First-principles data

1. Tl2FeF6 [P-1]: r2SCAN+U local magnetic moment on Fe 4.04 μ_B
2. BaNi3Cu2 [P6/mmm]: r2SCAN local magnetic moment on Ni 0.26 μ_B
3. CaFe2SiP [I4mm]: r2SCAN local magnetic moment on Fe 2.57 μ_B, local magnetic moment on Si -0.09 μ_B
4. LiTlNpBr5 [C2/c]: r2SCAN+U local magnetic moment on Np 3.78 μ_B
5. K2VF5·H2O [C2/c]: r2SCAN+U local magnetic moment on V 1.52 μ_B
6. CaMnAl4 [Pmma]: r2SCAN local magnetic moment on Mn 2.50 μ_B
7. Eu2SiO3Cl2 [I4/m]: r2SCAN local magnetic moment on Eu 6.76 μ_B
8. Ni13Al2 [P-1]: r2SCAN local magnetic moment on Al -0.04 μ_B
9. Rb2Ni(SO4)2·6H2O [P21/c]: r2SCAN+U local magnetic moment on Ni 1.73 μ_B
10. Fe4CoAl [P4/mmm]: r2SCAN local magnetic moment on Co 1.95 μ_B, local magnetic moment on Al -0.11 μ_B
11. YMgCo4 [F-43m]: r2SCAN local magnetic moment on Y -0.29 μ_B, local magnetic moment on Mg -0.11 μ_B, local magnetic moment on Co 1.72 μ_B; vs experiment: ordered moment 1 μB (for Co, spontaneous magnetization per Co atom)
12. La5SnSi2 [I4/mcm]: r2SCAN local magnetic moment on Sn -0.05 μ_B
13. Sr6Ga2N [Fm-3m]: r2SCAN local magnetic moment on Sr 0.04 μ_B, local magnetic moment on Ga 0.37 μ_B
14. Ni5Rh2Cu2 [C2/m]: r2SCAN local magnetic moment on Rh 0.79 μ_B, local magnetic moment on Cu 0.07 μ_B
15. Mn3Zr3S8 [R-3m]: r2SCAN local magnetic moment on Zr -0.13 μ_B
16. CrV2O7 [Pa-3]: r2SCAN+U local magnetic moment on Cr 1.68 μ_B, local magnetic moment on V 0.07 μ_B